DFT results

(0 1 0) LaY3Hf2Ta2N10 surface (space group No. 6) by PBEsol => ionization potential (IP) 3.6 eV
AcNbO4 (space group Cc), (010) surface by r2SCAN => ionization potential (IP) 6.5 eV
(0 0 1) KCu3O4 surface (space group No. 123) by r2SCAN+U => ionization potential (IP) 4.0 eV
(0 0 1) Zn2InNbN4 surface (space group No. 121) by r2SCAN+rVV10 => ionization potential (IP) 5.0 eV
(1 1 0) Ca4Ga6O13 surface (space group No. 217) by r2SCAN => ionization potential (IP) 5.0 eV
(1 0 0) KNa2BiTe3 surface (space group No. 198) by r2SCAN+rVV10 => ionization potential (IP) 4.9 eV
(1 2 0) ordered In0.5Al0.5As surface (space group No. 33) by r2SCAN+rVV10 => ionization potential (IP) 5.4 eV
MgAl2O4 (space group I41/amd), (001) surface by r2SCAN => ionization potential (IP) 5.6 eV
Sm3ReO8 (space group P21/c), (100) surface by r2SCAN (remark: 4f levels left out) => ionization potential (IP) 6.0 eV
BaAl2Te4 (space group P2/m), (012) surface by r2SCAN+rVV10 => ionization potential (IP) 5.2 eV
(0 0 1) Pt2HfS4 surface (space group No. 12) by r2SCAN+rVV10 => ionization potential (IP) 6.4 eV
(1 0 0) ordered In0.5Ga0.5N surface (space group No. 33) by r2SCAN => ionization potential (IP) 5.4 eV
(1 1 1) cuprite Cu2O surface by r2SCAN+U+rVV10 => ionization potential (IP) 5.5 eV; vs measured: ionisation energy 5.54 eV (cuprite, simple cubic, (111) face, 300 K, photoemission with 6 eV laser light)
BaTiN2 (space group P21/c), (100) surface by r2SCAN => ionization potential (IP) 2.1 eV
(1 1 1) K2LiGdH6 surface (space group No. 225) by r2SCAN+rVV10 => ionization potential (IP) 4.6 eV
(1 0 0) KLi2VTe4 surface (space group No. 121) by r2SCAN+rVV10 => ionization potential (IP) 5.6 eV
Mg3(SO4)2(SeO4) (space group No. 141), (1 0 0)-oriented surface by r2SCAN => ionization potential (IP) 8.2 eV
(1 1 1) Sc7RhO12 surface (space group No. 15) by r2SCAN => ionization potential (IP) 4.8 eV
(1 0 -1) Ca2PaN3 surface (space group No. 12) by r2SCAN => ionization potential (IP) 3.3 eV
(0 0 1) Ruddlesden-Popper SrLa2Al2O7 surface by r2SCAN => ionization potential (IP) 4.3 eV
(1 0 0) Cu2HgGeSe2S2 surface (space group No. 5) by r2SCAN => ionization potential (IP) 5.0 eV
(11-20) CdAl4As4S surface (space group No. 160) by r2SCAN => ionization potential (IP) 5.7 eV
(1 0 0) OsIrSiP7 surface (space group No. 4) by r2SCAN => ionization potential (IP) 5.5 eV
(0 1 0) Hg(NO3)2 surface (space group No. 68) by r2SCAN+D4 => ionization potential (IP) 8.7 eV
β-VO(PO4) (space group No. 62), (0 0 1)-oriented surface by r2SCAN => ionization potential (IP) 7.8 eV
(1 1 0) LaAlN2 surface (space group No. 129) by r2SCAN+rVV10 => ionization potential (IP) 4.7 eV
(0 0 1) stannite-type Cu2HgSnSe4 surface by r2SCAN => ionization potential (IP) 5.0 eV
(1 0 0) RbPaO3 surface (space group No. 221) by r2SCAN => ionization potential (IP) 4.3 eV
(0001) LiPd2ScTe2 surface (space group No. 166) by r2SCAN+rVV10 => ionization potential (IP) 2.9 eV
(11-20) InF3 surface (space group No. 167) by r2SCAN => ionization potential (IP) 10.0 eV
(1 0 0) CuSbTe surface (space group No. 62) by r2SCAN => ionization potential (IP) 4.3 eV
skippenite (Bi2TeSe2) (space group R-3m), (0001) surface by r2SCAN+rVV10 => ionization potential (IP) 5.8 eV